Simulation summary

| crystal | space group | case | functional | remark | result | lab value |
|---|---|---|---|---|---|---|
| V5Au | Cmmm | - | r²SCAN | - | ρ_calc 9.041 g/cm³; average nearest-neighbor distance 2.497 angstrom; lattice parameter a 4.411 angstrom; b-axis lattice constant 12.26 angstrom; lattice parameter c 3.067 angstrom; mean distance d_avg of the 8 nearest atoms from the Au site 2.693 angstrom | - |
| Ta2BeNb3 | R-3m | - | r²SCAN | - | formation energy 0.15 eV/atom | - |
| Sr4S3Se | P4/mmm | at 0.5 GPa | r²SCAN | - | volume 28.1 Å³/atom | - |
| Hg3SeTe2 | I-4m2 | uniaxially strained by -2.25% along [100], zero transverse strain | BEEF-vdW | - | elastic strain energy 2.921 meV atom⁻¹; uniaxial stress (+ tensile, − compressive) -1.173 GPa | - |
| Ag2SnF6 | P-31m | at the lattice parameters of Na2SnF6 | r²SCAN | - | average nearest-neighbor distance 2.026 angstrom; mean distance d_avg of the 6 nearest atoms from the Ag site 2.312 angstrom | - |
| Cu3In2GaO6 | C2/m | - | r²SCAN | - | volume 12.7 Å³/atom | - |
| MgCdGe2As4 | I-4 | at p = 2 GPa | r²SCAN | - | lowest zone-centre optic mode frequency (negative when imaginary) 55.31 1/cm | - |
| NaLi2BrI2 | I4/mmm | - | AM05 | without LO-TO splitting | top zone-centre optical mode 163 1/cm | - |
| 3R-molybdenum(IV) selenide | R3m | - | optPBE-vdW | - | volume 21.7 Å³/atom | - |
| AuCuZnAl | F-43m | - | GGA-PBEsol | - | volume 14.2 Å³/atom | - |
| Y3InN | Pm-3m | (001) plane strained biaxially by +0.75% | PET-OMat-S (machine-learned potential) | - | elastic strain energy 1.507 meV atom⁻¹; mean biaxial stress (tension positive) 1.413 GPa | - |
| VFe5 | P2/m | - | MS-PBEl | doubtful | density of states N(E) averaged over approximately E_F ± 0.4 eV 0.594 states/eV per atom; spin polarization near the Fermi level 11.95 %; largest atomic spin magnetic moment 2.403 μB | - |
| Ba2Ag | P-3m1 | - | HISS+SOC | - | calculated band-gap energy 0.00 eV | - |
| lutetium orthoniobate | I41/amd | at p = 6 GPa | r²SCAN | - | lowest zone-centre optic mode frequency (negative when imaginary) 30.95 1/cm; ⟨ε_∞⟩ 3.954; static refractive index n(0) averaged over directions 1.988; n_e − n_o 0.143 | - |
| Al4SiC4 | P63mc | +2% uniaxial deformation along [1-100] | HSE06 | - | volume 11.3 Å³/atom | unstrained Al4SiC4 (P63mc): volume = 11.20 Å³/atom (298 K, diffraction) |
| silver aluminum diselenide | P3m1 | -0.75% uniaxial deformation along [1-100] | HSE06 | - | volume 21.4 Å³/atom | unstrained AgAlSe2 (I-42d): volume = 23.83 Å³/atom (diffraction) |
| CoNi2Fe3 | C2/m | - | r²SCAN | doubtful: it relaxed to a cell whose proportions differ from the given one's by over 8% | formation energy -0.08 eV/atom | - |
| GeSi5 | I-4m2 | - | HSE06 | - | calculated minimum direct band gap 1.194 eV | - |
| Au2In2CuSb | R3m | - | HSE03 | - | volume 22.5 Å³/atom | - |
| Ti2N2O | I4/mmm | - | MS1 | doubtful | hole effective mass (harmonic mean over directions) 0.528 mₑ | - |
| MoPt2Ag | P4/mmm | - | r²SCAN | - | formation energy -0.24 eV/atom | - |
| Cu3Au-type MnNi3 | - | -1% uniaxial deformation along [001] | r²SCAN | - | volume 11.1 Å³/atom | unstrained MnNi3 (Pm-3m): volume = 11.60 Å³/atom (diffraction) |
| Ag2SiS3 | Cc | - | GGA-PBEsol | doubtful | hole effective mass (harmonic mean over directions) 0.766 mₑ | - |
| LaPbSbO6 | P312 | (11-20) plane strained biaxially by +2% | r²SCAN | - | lowest zone-centre optic mode frequency (negative when imaginary) 95.19 1/cm; ⟨ε_∞⟩ 4.093; static refractive index n(0) averaged over directions 2.023 | - |